Crystal & Symmetry & Case & Method & Remark & Result & experiment \\
\hline
PdNiGeSi & Pmm2 & - & WC & - & density of states within about 0.2 eV of the Fermi level 0.312 states/eV per atom; mean Fermi velocity 6.113 10⁵ m/s & - \\
molybdenum platinum silicide (MoPtSi) & F$\bar{4}$3m & - & PBE & - & bulk modulus 189 GPa & - \\
RuNi$_2$Co$_3$ intermetallic & P3m1 & lattice parameters set to RuRh$_2$Co$_3$ values & PBE & - & mean distance to the nearest neighbour 2.561 Å; mean distance from the Ni site to its 12 nearest neighbours 2.625 Å & - \\
potassium nickel hafnium fluoride (KNiHfF$_7$) & Cmcm & - & PBE+U & - & largest spin moment on one atom 1.860 μB & - \\
calcium phosphide (Ca$_3$P$_4$) & Fdd2 & - & PBE+D3(BJ) & doubtful: it includes the strain energy of another functional's geometry & formation energy -1.03 eV/atom & - \\
PbFCl-type ZrOS & - & -3% uniaxial deformation along [110] & LDA & - & energy relative to the unstrained cell 11.50 meV/atom; uniaxial stress, positive in tension -9.550 GPa & - \\
calcium hafnium oxide (CaHf$_4$O$_8$) & R$\bar{3}$m & - & CHGNet 0.3.0 (machine-learned potential) & doubtful: it relaxed to a cell whose proportions differ from the given one's by over 8% & lowest optical phonon at the zone centre (negative if imaginary) -26.60 cm⁻¹ & - \\
tin platinum selenide (SnPtSe$_4$) & C2/m & - & PBE & - & density of states at the Fermi level 0.111 states/eV per atom & - \\
Ag$_5$CdSn$_2$ intermetallic & Pmm2 & - & PBEsol & without LO-TO splitting & highest zone-center phonon frequency 159 cm-1 & - \\
zinc-blende Si$_{0.5}$Ge$_{0.5}$ & - & - & HSE06 & - & theoretical band gap 1.14 eV & Si0.5Ge0.5 (alloy, amorphous): optical gap 1.45 eV (film, hydrogenated a-Si,Ge:H, about 50 at.% Ge, glow discharge, Tauc plot) \\
wurtzite GaSb & - & - & PBE & - & lowest optical phonon at the zone centre (negative if imaginary) 39.05 cm⁻¹ & - \\
ordered GaTe$_{0.25}$Se$_{0.75}$ & P3m1 & biaxially strained by -2% in the (0001) plane & PET-MAD-S 1.6+D3(BJ) (machine-learned potential) & without LO-TO splitting & highest zone-center phonon frequency 311 cm-1 & - \\
dysprosium cobalt carbide (Dy$_2$CoC$_4$) & Ibam & - & PBE & - & lattice constant a 7.435 Å; lattice constant b 9.642 Å; lattice constant c 5.055 Å & - \\
Sn2GeSi3N8 & Pm & -3% biaxial strain in the (010) plane & PBE & - & theoretical smallest direct gap 2.144 eV & - \\
hexagonal CrSi$_2$ & - & pressurized to 1.5 GPa & r2SCAN & - & lowest optical phonon at the zone centre (negative if imaginary) 211.3 cm⁻¹ & - \\
palladium platinum cobalt oxide (PdPtCo$_2$O$_4$) & C2/m & +3% [001] uniaxial strain, lateral dimensions fixed & PBE & doubtful & energy relative to the unstrained cell 8.606 meV/atom & - \\
TiNbCu$_4$ intermetallic & F$\bar{4}$3m & - & LDA & - & theoretical band gap 0.00 eV & - \\
chalcopyrite CuGaS$_2$ & - & biaxially strained by +2.4% in the (100) plane & HSE06 & - & theoretical smallest direct gap 2.059 eV & unstrained CuGaS2 (I-42d): band gap 2.43 eV \\
In$_3$Al$_2$As$_2$Sb$_3$ & Imm2 & - & PBE & - & lattice constant a 4.436 Å; lattice constant b 4.457 Å; lattice constant c 31.44 Å; density 4.881 g/cm³; mean distance to the nearest neighbour 2.685 Å & - \\
CuAu-ordered InGaSb2 & P-4m2 & - & WC & - & volume 32.1 Å³/atom & - \\
Na3RbF4 & Pm-3m & - & LDA & doubtful & hole mass (harmonic mean over directions) 1.593 m_e & - \\
hafnon (HfSiO$_4$) & - & +2.4% uniaxial deformation along [100] & PET-MAD-S 1.6 (machine-learned potential) & - & volume 11.0 Å³/atom & unstrained HfSiO4 (I41/amd): volume 10.73 Å³/atom (diffraction) \\
scandium indium gallium oxide (Sc$_2$InGaO$_6$) & P$\bar{6}$m2 & - & PBEsol & - & volume 11.9 Å³/atom & - \\
yttrium scandium aluminum nitride (YScAlN$_3$) & Imm2 & - & LDA & - & theoretical smallest direct gap 1.020 eV & - \\
thallium gallium aluminum phosphide (TlGa$_2$AlP$_4$) & Pm & - & HSE06@PBE & - & theoretical smallest direct gap 1.374 eV & - \\
cadmium zinc sulfide (Cd$_2$ZnS$_3$) & P3m1 & - & PBE & - & theoretical band gap 1.16 eV & - \\
KCoHfF7 & Cmcm & - & PBE+U & - & net magnetic moment 0.30 μB/atom & - \\
ordered Ga$_{0.6}$Al$_{0.4}$Sb & R3m & pressurized to 3 GPa & PBE & - & hole mass (harmonic mean over directions) 0.081 m_e & - \\
CoCu intermetallic & P3m1 & biaxially strained by -0.75% in the (0001) plane & optB88-vdW & - & theoretical band gap 0.00 eV & - \\
PtPd2NiSi4 & Pm & -2% biaxial strain in the (010) plane & BLYP & - & density of states within about 0.2 eV of the Fermi level 0.242 states/eV per atom & - \\
WMoS$_2$Se$_2$ & P3m1 & +2.4% biaxial strain parallel to (0001), zero out-of-plane strain & PBE+D3(BJ) & doubtful & mean electronic relative permittivity 13.13; long-wavelength refractive index (mean over directions) 3.624 & - \\
cubic BaCl$_2$ & Fm$\bar{3}$m & - & PBE+D3(BJ) & - & density 3.572 g/cm³; mean distance to the nearest neighbour 3.156 Å; lattice constant a 7.288 Å; shortest distance from Ba to another atom 3.156 Å & a = 7.34 Å (fluorite); BaCl2 (Pnma): density 3.9 g/cm³ (298 K) \\